{"compound": "In2Ga2AlAs5", "space_group": "R3m", "system": "+3% (0001) biaxial strain", "method": "PBEsol", "remark": "doubtful: the gap is so narrow that the bands may be crossed or inverted", "calculated Eg (direct) [eV]": 0.085}
{"compound": "Cu2GaAlO4", "space_group": "P-3m1", "system": "-1.2% biaxial strain in the (0001) plane", "method": "PBE", "calculated Eg (direct) [eV]": 2.154}
{"compound": "wurtzite cadmium telluride", "system": "ε_[1-100] = +0.5%, uniaxial", "method": "r²SCAN0", "calculated Eg (direct) [eV]": 2.600, "expt.": "CdTe (wurtzite, P63mc): band gap 1.53 eV (nanostructure, micro-photoluminescence)"}
{"compound": "In3Ga2AlP6", "space_group": "P3m1", "method": "PBEsol", "calculated Eg (direct) [eV]": 0.500}